Calculated properties

GGA-PBE run on BiRuO3 (No. 161), -0.8% (0001) biaxial strain finished: V/N = 12.3 Å^3/atom
GGA-PBEsol run on breithauptite (nickel antimonide) finished: V/N = 16.8 Å^3/atom [expt.: volume 17.22 Å³/atom (diffraction)]
BLYP run on Rb2PbCl6 (rubidium hexachloroplumbate) (No. 225) finished: V/N = 34.7 Å^3/atom [expt.: volume 29.46 Å³/atom (diffraction)]
GGA-PBE run on Hg2PCl (No. 160) finished: V/N = 30.2 Å^3/atom
GGA-PBE run on YInAs4Al2N8 (No. 8) finished: V/N = 14.1 Å^3/atom
PET-OMat-S (machine-learned potential) run on In5Sb4As (No. 160), under uniaxial strain of +1.5% in the [0001] direction finished: V/N = 35.4 Å^3/atom
GGA-PBEsol run on TiNb2CN2 (No. 187) finished: V/N = 10.5 Å^3/atom
DFT-LDA run on CuWMoAl (No. 216) finished: V/N = 14.0 Å^3/atom
GGA-PBEsol run on SiGe3 (No. 156), +2% (0001) biaxial strain finished: V/N = 22.7 Å^3/atom
GFN1-xTB (tight binding) run on Si3Ge2Sn (No. 156), under uniaxial strain of +2.25% in the [1-100] direction finished: V/N = 24.5 Å^3/atom
GGA-PBE run on Bi2TiAlO6 (No. 87), at p = 12 GPa finished: V/N = 11.2 Å^3/atom
GGA-PBEsol run on Na2PtH6 (No. 225), +3% (001) biaxial strain finished: V/N = 10.9 Å^3/atom